Computed values

| compound | symmetry | system | method | remark | result | experimental value |
|---|---|---|---|---|---|---|
| cubic GaN | - | - | r²SCAN | - | shear modulus (Hill average) 111.8 GPa; Young's modulus (Hill average) 281.5 GPa; elastic constant C11 279.2 GPa; elastic constant C12 153.1 GPa; elastic constant C44 163.9 GPa; Poisson's ratio (Hill average) 0.260 | C11 = 285 GPa (4.7 K, picosecond acoustics); GaN (F-43m): Young's modulus = 293 GPa (film, Berkovich nanoindentation), C12 = 149 GPa (film, 515 nm, 295 K, surface Brillouin scattering), C44 = 157.7 GPa (film, 515 nm, 295 K, surface Brillouin scattering); GaN (P63mc): shear modulus = 118 GPa, Poisson's ratio = 0.183 (298 K) |
| Sc4Co3Ga | P4/mmm, No. 123 | - | GGA-PBEsol | - | lattice constant a 3.110 Å; lattice constant c 12.83 Å; density 5.708 g/cm³; mean distance to the nearest neighbour 2.685 Å; mean distance from Sc to its 13 nearest neighbours 2.864 Å | - |
| CrFePt6 | Pmma, No. 51 | 2:2 superlattice | WC | - | density of states within about 0.4 eV of the Fermi level 1.092 states/eV per atom; spin polarisation near the Fermi level 12.94 %; largest spin moment on one atom 3.344 μB | - |
| VPt2Ga | P63/mmc, No. 194 | - | HSE | - | density of states within about 0.4 eV of the Fermi level 0.562 states/eV per atom; spin polarisation near the Fermi level 28.16 %; largest spin moment on one atom 2.221 μB | - |
| AuCu2S2 | I4/mmm | - | RPA@r2SCAN | doubtful: it includes the strain energy of another functional's geometry | energy of formation -0.15 eV/atom | - |
| Mg3ZnSe4 | P-43m, No. 215 | - | PBEsol+D3 | - | calculated band gap 2.20 eV | - |
| ZnGa2Se2S2 | Cmm2 | 1 + 1 superlattice | GGA-PBEsol | - | hole mass (harmonic mean over directions) 0.570 m_e | - |
| Cu2CdGeSe2S2 | Fmm2, No. 42 | 1:1 superlattice | HSE | - | calculated band gap 1.30 eV | - |
| Hf4Os2Al3In3 | P-3m1 | 2 + 2 superlattice | r2SCAN+SOC | - | density of states within about 0.4 eV of the Fermi level 0.567 states/eV per atom | - |
| Ag | Im-3m, No. 229 | - | EAM (force field) | - | volume 17.7 Å³/atom | Ag (Fm-3m): volume = 16.87 Å³/atom (diffraction) |
| TaNbIr6 | P-6m2, No. 187 | 1:1 superlattice | r²SCAN | - | calculated band gap 0.00 eV | - |
| CaBiSbO4 | C2/m | 2 + 2 superlattice | r²SCAN | doubtful: it includes the strain energy of another functional's geometry | energy of formation -1.91 eV/atom | - |
| TiCoGe | Pnma, No. 62 | - | HSEsol | - | density of states within about 0.4 eV of the Fermi level 0.450 states/eV per atom | - |
| TiCuAu | P6/mmm | 1 + 1 superlattice | DFT-LDA | - | density of states within about 0.4 eV of the Fermi level 0.744 states/eV per atom | - |
| SbP5 | Cm, No. 8 | - | r²SCAN | - | density of states within about 0.4 eV of the Fermi level 0.137 states/eV per atom | - |
| PdAgAuSe | Amm2 | 1 + 1 superlattice | WC | - | density of states within about 0.4 eV of the Fermi level 0.311 states/eV per atom | - |